At the PBEsol level, ordered Sc0.5Ga0.25Al0.25N (No. 156) (+1.6% biaxial strain in the (0001) plane) shows a theoretical band gap E_g of 2.50 eV. At the rev-vdW-DF2 level, SrSiN2 (No. 187) shows a mean density of states in a window of roughly ±0.2 eV centred on E_F of 0.522 states/eV per atom and a mean Fermi speed of 4.723 10⁵ m/s. At the PET-OMat-S (machine-learned potential) level, ScGe3B3 (No. 160) shows a second-order elastic constant C44 of 19.27 GPa. At the PBE level, TiSi (Cmmm) (-2.4% biaxial strain in the (100) plane) (remark: doubtful) shows an E(ε) − E(0) of 9.865 meV per atom. At the PBEsol level, a sheet of SnSSe shows an effective mass of electrons of 0.33 m₀. Measurements on unstrained SiC (8-layer polytype, P63mc) find a volume of 10.34 Å³/atom (diffraction). According to GFN1-xTB (tight binding), 8H-silicon carbide (-1.5% biaxial strain in the (0001) plane) has an atomic volume of 11.0 Å³/atom. In experiments on MgAg (Pm-3m) at ambient pressure, the band gap is 0 eV (metallic, no gap). According to PBE, B2 MgAg (Pm-3m) (at 12 GPa) has a theoretical band gap E_g of 0.00 eV. According to SevenNet-l3i5 (machine-learned potential), TaTlPb2O6 (No. 225) has a lowest zone-centre optic mode frequency (negative when imaginary) of -187.6 cm⁻¹. At the PBE+D3(BJ) level, ordered GaSe0.625S0.375 (No. 156) shows an effective mass of electrons of 0.15 m₀. According to r2SCAN, aluminum (Al) (-1.2% biaxial strain in the (110) plane) has a D(E_F) of 0.377 states/eV per atom and a mean Fermi speed of 14.92 10⁵ m/s. According to PBE+D2, Ge2VSbTe5 (P3m1) has a mean density of states in a window of roughly ±0.2 eV centred on E_F of 0.443 states/eV per atom, a spin polarization near E_F of 89.91 % and a maximum local spin moment of 2.106 μ_B. According to PBE, ordered RbTa0.5Nb0.5O3 (No. 225) (remark: without LO-TO splitting) has a highest phonon wavenumber at q = 0 (without LO–TO splitting) of 816 cm⁻¹. According to PBEsol, Ni2TiCoGe4 (No. 6) (+3% biaxial strain in the (100) plane) has a (100) out-of-plane strain of -4.058 %. According to HSE06, ThCN (No. 12) (+2% biaxial strain in the (100) plane) has a theoretical smallest valence-to-conduction band gap at the same k-point of 3.170 eV. At the TPSS level, PtIrGe2 (No. 31) (at 3 GPa) shows a mean density of states in a window of roughly ±0.2 eV centred on E_F of 0.144 states/eV per atom. At the PBE+D3(BJ) level, NbW3S8 (Pmm2) (+2.4% uniaxial strain along [001], other dimensions held) shows a mean density of states in a window of roughly ±0.4 eV centred on E_F of 0.225 states/eV per atom, an E(ε) − E(0) of 6.949 meV per atom and a uniaxial stress (tension positive) of 5.283 GPa. According to GW (G₀W₀@LDA), cubic SrZrO3 (Pm-3m) has a theoretical smallest valence-to-conduction band gap at the same k-point of 5.541 eV. At the PBE level, ordered Hg0.5Zn0.5S (No. 166) shows an atomic volume of 19.1 Å³/atom. At the PBEsol level, AlB2-type TaB2 (P6/mmm) shows a mean density of states in a window of roughly ±0.2 eV centred on E_F of 0.336 states/eV per atom and a mean Fermi speed of 8.793 10⁵ m/s. Measurements on unstrained SiO2 (amorphous, fused silica) find a band gap of 9.0 eV (298 K). At the mBJ level, high quartz (silicon dioxide) (+2.4% biaxial strain in the (10-10) plane, other dimensions held) shows a theoretical band gap E_g of 7.74 eV. At the PBE level, huntite-type Ga3GdB4O12 shows a maximum local spin moment of 6.783 μ_B. At the PBEsol level, a nanosheet of germanium monotelluride (GeTe) shows a lowest zone-centre optic mode frequency (negative when imaginary) of 51.35 cm⁻¹. At the MACE-MPA-0 (machine-learned potential) level, WC-type niobium mononitride (-2.4% biaxial strain in the (0001) plane) shows an E(ε) − E(0) of 32.12 meV per atom and a mean in-plane stress (negative in compression) of -20.61 GPa. At the PET-OMat-S (machine-learned potential) level, GaIn2As3 (No. 9) shows an atomic volume of 27.6 Å³/atom.